Simulation summary

DFT (r2SCAN) gives TiMo$_{2}$NbC$_{2}$ [Pm] an intrinsic resistivity at 300 K of 28 uOhm cm.
r²SCAN+D3(BJ) predicts that 2H-tungsten disulfide (ε$_{biax}$ = -1% in the (0001) plane) (remark: without LO-TO splitting) has an ω$_{max}$(Γ) of 448 cm^-1. When unstrained WS2 (P63/mmc) is measured, the highest zone-centre phonon is 438.3 cm⁻¹ (powder, 300 K, infrared reflectance).
ωB97X gives HgGa2S2Se2 [C2] (+4.5% shear strain between [100] and [010]) a theoretical energy gap of 6.4 eV.
DFT (LDA) predicts that CaZn$_{4}$S$_{5}$ [I$\bar{4}$m2] (lattice fixed to that of CaZn$_{4}$Se$_{5}$) has a theoretical energy gap of 1.5 eV.
PET-OMAD-S (machine-learned potential) predicts that HfZr$_{3}$Ga$_{4}$ [Cm] has a G$_{H}$ of 60.18 GPa, a Young's modulus (Voigt–Reuss–Hill average) of 152.8 GPa, a Hill-averaged Poisson ratio of 0.269, a polycrystalline P-wave velocity of 4.832 km/s, a transverse elastic wave velocity in the polycrystal of 2.716 km/s and a Debye temperature (elastic) of 339.6 K.
PET-OMat-S (machine-learned potential) gives Na2YCuI5Br [P1] a G$_{H}$ of 4.65 GPa, a Young's modulus (Voigt–Reuss–Hill average) of 12.26 GPa, a Hill-averaged Poisson ratio of 0.318, a polycrystalline P-wave velocity of 2.096 km/s, a transverse elastic wave velocity in the polycrystal of 1.084 km/s and a Debye temperature (elastic) of 107.2 K.
HSEsol predicts that HfCu2 [P6/mmm] (+2.25% biaxial strain in the (0001) plane) has a D(E) averaged from about 0.2 eV below to about 0.2 eV above E$_{F}$ of 0.429 states/eV per atom, an average Fermi velocity of 5.359 10⁵ m/s and an average of the two in-plane principal stresses (tension taken as positive) of 6.367 GPa.
DFT (r2SCAN) predicts that scheelite-type scandium vanadate (ε$_{biax}$ = -1.5% in the (001) plane) has a mean atomic volume of 10 Å3/atom. In experiments on unstrained ScVO4 (I41/amd), the volume is 11.72 Å³/atom (diffraction).
SOGGA11 predicts that In$_{2}$Ga$_{2}$N$_{3}$Sb [R3m] (at 8 gigapascals) has a theoretical energy gap of 0.0 eV.
PBEsol+DMFT gives Co$_{3}$IrGeSi$_{3}$ [R3] a largest long-lived d-shell local moment in the paramagnetic state of 0.086 μB, a highest instantaneous on-site magnetic moment of the d electrons of 1.332 μB and a quasiparticle mass enhancement 1/Z of 1.282.
SCAN+rVV10 gives Y$_{2}$ScGaN$_{4}$ [Pmmm] a theoretical minimum direct energy gap of 0.846 eV.
DFT (LDA) gives Ta2O5 [Cmmm] (-1% biaxial strain in the (001) plane) a strain energy of 5.468 meV/atom and an average of the two in-plane principal stresses (tension taken as positive) of -6.660 GPa.
DFT (r2SCAN) predicts that MnCuGa [P63/mmc] (+2.4% biaxial strain in the (11-20) plane, other dimensions held) (remark: without LO-TO splitting) has an ω$_{max}$(Γ) of 250 cm^-1.
MACE-MPA-0 (machine-learned potential) gives MgGeS3 [R-3] a lowest zone-center optical phonon frequency (negative if imaginary) of 90.82 cm^-1.
DFT (PBEsol) gives WRu5Si4 [P4/mmm] (remark: doubtful) a D(E) averaged from about 0.2 eV below to about 0.2 eV above E$_{F}$ of 0.256 states/eV per atom.
r²SCAN+rVV10+SOC gives ZrSn$_{3}$S$_{7}$Se [P3m1] a heat of formation of -0.9 eV/atom.
PET-OMat-S (machine-learned potential) predicts that Al$_{2}$PSb [R3m] (ε$_{biax}$ = +2.4% in the (0001) plane) has a strain energy of 11.37 meV/atom and an average of the two in-plane principal stresses (tension taken as positive) of 2.927 GPa.
hybrid DFT (HSE06) predicts that BaPtGa [P6$_{3}$/mmc] has a theoretical energy gap of 0.0 eV.
HISS+SOC gives Zn$_{2}$Hg$_{2}$SSe$_{3}$ [P3m1] a theoretical minimum direct energy gap of 1.083 eV and a directional harmonic mean hole mass ⟨1/m$_{h}$*⟩⁻¹ of 0.273 m₀.
PET-MAD-S 1.6 (machine-learned potential) predicts that Ge$_{4}$S$_{7}$Te [R3m] has a lowest zone-center optical phonon frequency (negative if imaginary) of 72.96 cm^-1.
DFT (r2SCAN) gives MgCdZn$_{4}$Se$_{6}$ [Pmm2] a theoretical energy gap of 1.8 eV.
DFT (PBEsol) predicts that Ag2SnTe3 [Imm2] (remark: metallic, and in good metals electrons carry most of the heat; the lattice part leaves out scattering by electrons, so may be too high) has a lowest zone-center optical phonon frequency (negative if imaginary) of 23.53 cm^-1, a directionally averaged lattice thermal conductivity κ$_{L}$ at room temperature of 1.589 W m⁻¹ K⁻¹ and a mean phonon thermal conductivity κ$_{ph}$ at room temperature, excluding phonon-isotope scattering of 1.596 W m⁻¹ K⁻¹.
rMS-RPBEl gives SnSi3 [Pmma] (-3% uniaxial strain along [001]) a D(E) averaged from about 0.2 eV below to about 0.2 eV above E$_{F}$ of 0.098 states/eV per atom, a strain energy of 6.049 meV/atom and a uniaxial stress (tension positive) of -2.739 GPa.
SevenNet-0 (machine-learned potential) predicts that Zn$_{2}$SeTe [R3m] ((0001)-plane biaxial strain: +3%, cell clamped out of plane) has a strain energy of 15.26 meV/atom and an average of the two in-plane principal stresses (tension taken as positive) of 2.880 GPa.
r²SCAN-L gives BaCa [P$\bar{3}$m1] a D(E) averaged from about 0.2 eV below to about 0.2 eV above E$_{F}$ of 1.581 states/eV per atom.
MACE-MPA-0 (machine-learned potential) predicts that SnGe$_{3}$Pb$_{6}$ [I$\bar{4}$m2] has a lowest zone-center optical phonon frequency (negative if imaginary) of 17.24 cm^-1.
DFT (r2SCAN) gives FrRbTiCl$_{6}$ [F$\bar{4}$3m] (lattice fixed to that of FrCsTiCl$_{6}$) a lowest zone-center optical phonon frequency (negative if imaginary) of 37.83 cm^-1, an average high-frequency dielectric constant of 2.916, a zero-frequency electronic refractive index (directional average) of 1.708 and a birefringence (n$_{e}$ − n$_{o}$) of 0.000.
hybrid DFT (HSE06) gives CaAuInGa [C2/m] a D(E) averaged from about 0.2 eV below to about 0.2 eV above E$_{F}$ of 0.244 states/eV per atom.
DFT (PBEsol) gives NaLi$_{3}$TiS$_{4}$ [P$\bar{4}$3m] a theoretical energy gap of 2.6 eV.
vdW-DF2 gives Hg$_{3}$As$_{2}$I$_{2}$ [C2/m] (remark: without LO-TO splitting) an ω$_{max}$(Γ) of 208 cm^-1.
hybrid DFT (HSE06) gives AgCuGa$_{2}$Te$_{3}$S [Cm] a theoretical energy gap of 0.6 eV.
DFT (PBEsol) predicts that Sr2H3F [Pn-3m] has a directional harmonic mean hole mass ⟨1/m$_{h}$*⟩⁻¹ of 0.375 m₀, a G$_{H}$ of 28.62 GPa, a Young's modulus (Voigt–Reuss–Hill average) of 71.24 GPa, an ω$_{max}$(Γ) of the simulation cell of 976.7 cm^-1, a SrF$_{2}$–SrH$_{2}$ mixing energy (Fm$\bar{3}$m endmembers as reference) of -3.146 meV/atom and a Hill-averaged Poisson ratio of 0.245.